First-principles data

1. SiGe in No. 160, P dopant on a Si site (P_{Si}) (next to 1 Ge and 3 Si), under +0.5% of biaxial strain in the (0001) plane ({111} on the underlying cubic axes), 6.25% P: revPBE calculated widest DOS gap near the Fermi level EF 0.475 eV, calculated energy of the lowest unoccupied state relative to the highest occupied state 0.000 eV; vs experiment: Si0.5Ge0.5 (alloy, amorphous): optical gap 1.45 eV (film, hydrogenated a-Si,Ge:H, about 50 at.% Ge, glow discharge, Tauc plot)
2. InAlPAs in No. 25, S dopant on a P site (S_{P}), under -1.5% of biaxial strain in the (001) plane ({001} on the underlying tetragonal axes), 25% S: r2SCAN calculated widest DOS gap near the Fermi level EF 0.770 eV, calculated energy of the lowest unoccupied state relative to the highest occupied state 0.000 eV
3. argutite (GeO2), P dopant on an O site (P_{O}), 1 in 16: r2SCAN (remark: doubtful) calculated widest DOS gap near the Fermi level EF 0.714 eV; vs experiment: undoped GeO2 (rutile, P42/mnm): band gap 4.68 eV (10 K, optical absorption)
4. Pb5SSe4 in No. 71, P dopant on a Se site (P_{Se}) (site 1 of 2), 25% P: SCAN calculated widest DOS gap near the Fermi level EF 0.246 eV, calculated energy of the lowest unoccupied state relative to the highest occupied state 0.000 eV